Ba4Pt2LiAuAs4 in Imm2 was studied in PBEsol, where its formation energy equals -0.97 eV/atom.

The (10-10) surface of wurtzite ZnS in P63mc (13.1 Å film) was studied in PBEsol, where its surface energy equals 0.48 J/m2.

Within WC, Fe(001) in Im3̄m (film thickness 13.8 Å) is found to have a work function of 4.08 eV. Experimentally, the (001) surface of Fe (Im-3m) has a work function of 4.67 eV ((001) face).

Within PBEsol+D3, the point defect Liᵢ× in HNaO in Pbcm (24-atom supercell, referenced to the pure elements) is found to have a formation energy of 1.41 eV.

BaGa₈Sc(010) in C2/m (film thickness 9.2 Å) was studied in PBEsol, where its mean distance to the nearest neighbour equals 2.672 Å, its distance between the film's outermost nuclei equals 7.056 Å and its shortest distance between two atoms equals 2.527 Å.

The point defect Zn_Y (site 2 of 2) in InO₆ScY₂ in R3 (x_Zn = 12.5%) was studied in PBEsol, where its lattice constant a equals 5.559 Å, its lattice constant c equals 14.48 Å, its mean distance from the doped site to its 6 nearest neighbours equals 2.180 Å and its change in volume per atom equals -1.360 %.

Within PBE+D3(BJ), the point defect N_S (next to 3 Pt) in PtS₂Se₂Sn in P3m1 (sublattice concentration 1/8) is found to have a net spin moment of the cell of 0.997 μB and a largest spin moment on one atom of 0.510 μB.

Within PBEsol, A15 GeNb₃ in Pm3̄n is found to have a lattice constant a of 5.100 Å. Experimentally, GeNb3 (Pm-3n) has a = 5.195 Å (A15, neutron irradiated to 6.5e19 n/cm2, mostly amorphized, X-ray diffraction).

The point defect Mo_Te× in MoSTe in P3̄m1 ((0001) biaxial strain ε = +3% (indexed on the ordered crystal's axes), 24 atoms per cell, elemental reference states) was studied in AM05 (remark: doubtful: it includes the strain energy of another functional's geometry), where its formation energy equals 4.38 eV.

Cs₂O(112̄0) in R3̄m (film thickness 6.4 Å) was studied in HSE06@PBE, where its ionization energy equals 3.30 eV.

Cd₂HgS₅Zn₂(112̄0) in R3m (film thickness 4.0 Å) was studied in HSE03, where its calculated smallest direct gap equals 2.872 eV.

Within PBE, the point defect As_Ge in CGeSi₂ in R3m (sublattice concentration 1/7) is found to have a density of states within about 0.4 eV of the Fermi level of 0.226 states/eV per atom.